First-principles data

Task: estimate the DFT-PBEsol result for α-Ta2C (space group P-3m1) (-1.5% biaxial strain in the (0001) plane).
Answer: average volume per atom 13.3 A^3/atom
As measured, unstrained Ta2C (P-3m1) has a volume of 13.77 Å³/atom (293 K, diffraction).

Q: What does DFT-PBEsol give for K2NiF4-type Ca₂GeO₄ (space group I4/mmm, tetragonal)?
A: The average volume per atom is 11.6 A^3/atom.
In the lab, Ca2GeO4 (Pnma) shows a volume of 14.46 Å³/atom (295 K, diffraction).